Simulation summary

With r²SCAN, we obtain for the (001) surface of CaIrO3 (Pnma) a surface energy of 1.5 J/m^2.
Calculations on monoclinic zirconium titanate (ZrTiO4) (P2/c) with r²SCAN yield a computed Eg (direct) of 3.80 eV. Experimentally, ZrTiO4 (alloy, Pbcn) has a band gap of 3.65 eV (diffuse reflectance at room temperature).
Calculations on rhombohedral indium monosulfide (InS) (R3m) with an independent-particle absorption spectrum (r2SCAN+rVV10, shifted to HSE06's gap) yield a computed offset of the absorption edge above Eg of 0.08 eV, an optical birefringence at 589 nm of 0.226 and a n at 589 nm of 2.78.
With r²SCAN, we obtain for hexagonal BaNbO3 (P63/mmc) an E_form of -3.1 eV per atom.
With HSE06, we obtain for MgAl2P2S (P63mc) a magnetization M of 0.0 Bohr magnetons per atom.
With r²SCAN, we obtain for hexagonal Re2IrB6 (P-62m) a volumetric mass density of 12.75 g cm⁻³, an energy relative to competing phases of 13 meV atom⁻¹, an E_coh per atom of 6.95 eV per atom and a DOS(EF) of 0.20 per eV per atom.
Calculations on tetragonal CdIn2SnP4 (I-4) with HSE06 yield a computed Eg (direct) of 1.18 eV.
With r2SCAN+D4, we obtain for trigonal Sb5Te4 (P-3m1) a magnetization M of 0.0 Bohr magnetons per atom.
Calculations on Cu2MoO4 (I-4) with r2SCAN+U yield a magnetization M of 0.0 Bohr magnetons per atom.
With r2SCAN+rVV10, we obtain for the (10-12) hexagonal Sc2BiTe surface (P-6m2) a surface energy of 1.0 J/m^2.
With HSE06, we obtain for cubic Cs2Pb2O3 (I213) an E_form of -1.2 eV per atom.
With r2SCAN+rVV10, we obtain for NaPrSnSe3 (Imm2) a volumetric mass density of 5.26 g cm⁻³ and an energy relative to competing phases of 32 meV atom⁻¹.